Computed values

[DFT (r2SCAN)] Th₂C₂As (C2/c, no. 15): energy of formation = -0.92 eV per atom
[DFT (r2SCAN)] Sc₄Ir₃ (R3̄m, no. 166), (0001) facet: work function = 2.87 eV
[r2SCAN+rVV10] Al₂CTe (I4̄2d, no. 122): density = 4.33 g/cm³, energy above competing phases = 89 meV/atom, cohesive energy = 4.69 eV/atom
[r2SCANh] calcium silicon nitride (Cmce, no. 64): calculated least direct gap = 3.39 eV, density = 3.20 g/cm³, energy above competing phases = 66 meV/atom [measured: CaSiN2 (orthorhombic, Pbca): optical gap 4.16 eV (approximate value, diffuse reflection spectrum)]
[r2SCAN+rVV10] tetragonal sodium thiophosphate: shear modulus = 10 GPa, Young's modulus = 26 GPa
[r2SCAN+U] TlCr3O8 (C2/m): largest atomic moment = 2.30 μB, magnetisation = 0.00 T, lead of parallel spins over the best other order = -6 meV per magnetic atom
[isotropic Eliashberg theory in r2SCAN] CaNiGeN (P4/nmm, no. 129): superconducting temperature by isotropic Eliashberg theory in r2SCAN = 0.0 K
[hybrid DFT (HSE06)] Co₂RhS₄ (Imma, no. 74): calculated band gap = 1.48 eV
[AFQMC on cohesion (with the RPA's size correction)] wurtzite boron phosphide: cohesive energy by AFQMC = 5.25 eV per atom, share of the cohesive energy that comes from correlation = 35.6 % [measured: BP (F-43m): cohesive energy 5.04 eV per atom (heats of formation)]
[DFT (r2SCAN)] Ti₂SnO₆ (P4₂/mnm, no. 136): energy of formation = -2.80 eV per atom
[DFT (r2SCAN)] HfMoO₄ (P2/c, no. 13), (111̄) facet: work function = 4.16 eV
[PBEsol+DMFT at 600 K with no U on the anions] Zn₃MnFe₈O₁₆ (P4̄m2, no. 115), double counting: following, bands: pbesol, kelvin: 600: magnetic ions' share of the states at the poorer edge of the gap by DMFT, taken as 0 if there is no gap or a wide band sets it = 0.00 %
[r2SCAN+rVV10] wurtz-stannite Ag₂CdGeS₄, (110) facet: surface energy = 0.41 J/m²
[r2SCAN+rVV10] C₃H₅NS₂ (P1̄, no. 2): volume = 10.8 Å³ per atom [measured: volume 11.34 Å³/atom (120 K, diffraction)]
[DFT (r2SCAN)] Ti₆Co₇Al₁₇ (Fm3̄m, no. 225): net moment = 0.00 μB per atom
[DFT (r2SCAN)] BaNi₈As₄ (I4/m, no. 87): shear modulus = 54 GPa, Young's modulus = 142 GPa